Computed values

formula & symmetry & system & theory & result & experiment \\
\hline
ScGaAlN3 & P3m1 & - & DFT-LDA & V/N 9 Å^3/atom & - \\
bcc Ca & - & - & SevenNet-0 (machine-learned potential) & elastic tensor component C11 15.37 GPa; elastic tensor component C12 18.91 GPa; elastic tensor component C44 11.92 GPa & - \\
Zn6WO8 & Fm-3m & at 4 GPa & DFT-LDA & a-axis lattice constant 8.475 Å; calculated density 7.682 g cm⁻³; average distance from each atom to its closest neighbor 2.055 Å; d_min(Zn–first shell) 2.119 Å; distance from Zn to its farthest first-shell neighbor 2.123 Å; volume change -2.715 % & - \\
AlN & F-43m & - & PBE0 & computed Eg^dir 6.244 eV & AlN (F-43m): smallest direct gap = 5.93 eV (film, spectroscopic ellipsometry) \\